SnSi$_3$ (No. 115) by GW (G0W0 from PBE) -> calculated band gap 0.56 eV
Fe$_3$Pd (No. 12) by EAM (force field) (remark: without LO-TO splitting) -> highest zone-center phonon frequency 255 cm-1
BaSrW$_2$O$_8$ (No. 82), +2.25% isotropic strain within the (001) plane by GGA-PBEsol -> strain normal to the (001) plane -2.110 %
PdNi (No. 166), +2% biaxial strain in (0001), no Poisson relaxation by GGA-PBEsol -> net magnetic moment 0.54 μB/atom
NiPS$_3$ (No. 12), +1% isotropic strain within the (001) plane by LDA+U -> largest spin moment on one atom 1.388 μB; vs experiment: unstrained NiPS3 (monoclinic layered honeycomb, C2/m): ordered moment = 1.05 μB (for Ni, quoted from earlier experiment)
ZrS$_2$, ultrathin sheet, at the lattice parameters of ZrSe$_2$ by HSE06@PBE -> electron affinity 5.42 eV
LiAu$_2$ (No. 164), +2.4% isotropic strain within the (0001) plane by LDA -> density of states within about 0.2 eV of the Fermi level 0.254 states/eV per atom, mean Fermi velocity 11.64 10⁵ m/s
TaW$_2$MoP$_4$ (No. 38) by GGA-PBEsol -> volume 14.5 Å³/atom